TiMnCoSn in F$\bar{4}$3m, #216, +1.5% biaxial strain parallel to (001) by DFT-LDA -> volume 13 Å³/atom
A15 V3Ga in Pm-3n by AM05 -> formation energy -0.2 eV/atom
TiFeCoGa in F-43m by vdW-DF2 -> formation energy -0.4 eV/atom
TiRu2 in P-6m2 by DFT (PBEsol) -> lowest optical phonon at the zone centre (negative if imaginary) -84.19 cm⁻¹
ScSe in P$\bar{6}$m2, #187 by r2SCAN meta-GGA (remark: without LO-TO splitting) -> highest zone-center phonon frequency 239 cm-1
HfAlSe in P4/nmm, #129 by HSE06 hybrid DFT -> calculated band gap 0.0 eV
Ta$_3$Nb$_4$ in I4/mmm, #139, -1.6% biaxial strain parallel to (001) by r²SCAN+SOC -> volume 18 Å³/atom
InPO4 in I41/amd by HSE06 hybrid DFT -> mean electron effective mass 0.37 m_e
SrO$_2$ in Cmcm, #63 by r²SCAN+D4 -> lowest optical phonon at the zone centre (negative if imaginary) 89.74 cm⁻¹, mean electronic relative permittivity 2.674, long-wavelength refractive index (mean over directions) 1.635
antiperovskite Mg$_3$NBi by TM -> formation energy -0.6 eV/atom
Nb$_5$W$_2$ in R$\bar{3}$m, #166 by TM -> density of states within about 0.2 eV of the Fermi level 1.006 states/eV per atom
Ba2TiSnO6 in Fm-3m by mBEEF -> volume 13 Å³/atom
layered perovskite Sr$_2$Nb$_2$O$_7$ in Cmc2$_1$, #36 by HSE06 hybrid DFT -> lattice constant a 3.941 Å, lattice constant b 27.03 Å, lattice constant c 5.727 Å, density 5.150 g/cm³, mean distance to the nearest neighbour 2.003 Å; vs experiment: a = 3.933, b = 26.726, c = 5.683 Å (on the paper's own axes), density 5.1 g/cm³ (X-ray density)
GeSiC$_2$ in P$\bar{6}$m2, #187, under 6 GPa by HSE06+D3(BJ) -> calculated smallest direct gap 2.231 eV
Nb$_5$Cu in Cmmm, #65 by DFT (PBEsol) -> elastic Debye temperature 324.4 K
BiO$_2$ in C2/c, #15 by DD-RSH-CAM -> calculated smallest direct gap 2.934 eV; vs experiment: optical gap 2.0 eV (at an unstated temperature)
Hg2CdZnO4 in I-42m by PET-OMat-S (machine-learned potential) (remark: doubtful: the cell is unstable against strain in DFT) -> shear modulus (Hill average) 16.69 GPa, Young's modulus (Hill average) 47.22 GPa, elastic constant C11 104.2 GPa, elastic constant C12 84.09 GPa, elastic constant C13 86.64 GPa, elastic constant C33 109.2 GPa
ScTaO$_4$ in I4$_1$md, #109 by r²SCAN+D3(BJ) -> volume 12 Å³/atom
BeO in P42/mnm by r2SCAN meta-GGA (remark: without LO-TO splitting) -> highest zone-center phonon frequency 989 cm-1; vs experiment: BeO (bromellite, P63mc): highest zone-centre phonon 1097 cm⁻¹ (Raman)
MgLaPdAg in R3m by SevenNet-0 (machine-learned potential) -> shear modulus (Hill average) 16.32 GPa, Young's modulus (Hill average) 45.01 GPa, elastic constant C11 92.64 GPa, elastic constant C12 54.27 GPa, elastic constant C13 54.97 GPa, elastic constant C33 62.65 GPa
NbNi in P4/mmm, #123 by DFT (PBEsol) (remark: without LO-TO splitting) -> highest zone-center phonon frequency 241 cm-1
CdTa$_3$B$_8$ in P6/mmm, #191 by DFT (PBEsol) -> volume 10 Å³/atom
Zn$_3$Al in C2/m, #12, +2% biaxial strain parallel to (010) by HISS (remark: without LO-TO splitting) -> highest zone-center phonon frequency 261 cm-1
Cs$_2$Au$_2$HfSe$_3$S in P1, #1 by OFR2 -> volume 29 Å³/atom